Calculated properties

With r2SCAN+D3(BJ), we obtain for InSiTe3 (P-31m) (+3% shear strain between [11-20] and [1-100]) a computed smallest direct gap of 0.897 eV.

With HSE06+D3, we obtain for CIN (P4/nmm) a computed smallest direct gap of 5.745 eV.

Calculations on LaSc3O6 (Imm2) with mBJ yield a computed smallest direct gap of 4.400 eV.

Calculations on beta-tin(II) selenide with HSE06@PBE yield a computed smallest direct gap of 0.697 eV. Experimentally, SnSe (orthorhombic, Pnma) has a smallest direct gap of 1.2 eV (300 K).

Calculations on Mg3BN3 (P4/mmm) (+1.5% uniaxial strain along [001]) with GW (G0W0@HSE06) yield a computed smallest direct gap of 2.435 eV.

Calculations on Ba3Hf2S7 (I4/mmm) with HSE06 yield a computed smallest direct gap of 1.807 eV.

Calculations on M'-type lutetium tantalate (+1.5% biaxial strain in the (010) plane, other dimensions held) with HSE06 yield a computed smallest direct gap of 6.012 eV and a median energy of the optical transitions of 10.43 eV.

Calculations on Zr5S4Se6 (P3m1) with LC-ωPBE yield a computed smallest direct gap of 6.376 eV.

Calculations on Ga2AlB2N5 (R3m) (at 3 GPa) with sX-LDA yield a computed smallest direct gap of 4.310 eV.

Calculations on CaBiO2Br (C2/m) with HSE06 yield a computed smallest direct gap of 3.268 eV.

Calculations on ZrTiS6 (P-1) with r2SCAN+D3(BJ) yield a computed smallest direct gap of 0.986 eV.

Calculations on Si3Ge5 (R3m) (+1.5% biaxial strain in the (0001) plane) with r2SCAN+rVV10 yield a computed smallest direct gap of 0.529 eV.

Calculations on BiGaSeO6 (P312) with DD-r2SCANH yield a computed smallest direct gap of 3.659 eV.

With HSE06, we obtain for RbAuSe (Cmcm) (+1% biaxial strain in the (001) plane) a computed smallest direct gap of 2.974 eV.

Calculations on C6H9N3Se2 (P21) with r2SCAN+D3(BJ) yield a computed smallest direct gap of 1.634 eV.

Calculations on Cd2Zn3Se5 (I-4m2) (+3.6% biaxial strain in the (001) plane) with PBEsol yield a computed smallest direct gap of 0.695 eV.

Calculations on Sn4CdSe2Te3 (R3m) (on the lattice of Pb4CdSe2Te3) with HSE06 yield a computed smallest direct gap of 0.751 eV.

With r2SCAN, we obtain for Li2RaTiSe4 (I-42m) a computed smallest direct gap of 1.982 eV.

Calculations on rock salt rubidium fluoride (Fm-3m) (+2% uniaxial strain along [001], other dimensions held) with vdW-DF-C09 yield a computed smallest direct gap of 5.759 eV. In experiments on unstrained RbF (Fm-3m), the band gap is 10.3 eV.

With MS-PBEl, we obtain for Pb5SnS5Se (Pm) (+2% uniaxial strain along [100], other dimensions held) a computed smallest direct gap of 0.575 eV.

With DD-r2SCANH, we obtain for C20H28F2O4 (P21/c) a computed smallest direct gap of 7.225 eV.

Calculations on PdGeS2Te (C2/m) with OFR2 yield a computed smallest direct gap of 0.958 eV.

Calculations on Cd3Hg3SSe5 (Cm) with HSE06 yield a computed smallest direct gap of 0.652 eV.

Calculations on C4H12Ge (Pnma) (on the lattice of C4H12Si) with HSE06+D3(BJ) yield a computed smallest direct gap of 6.915 eV and a hole mass (harmonic mean over directions) of 2.194 m_e.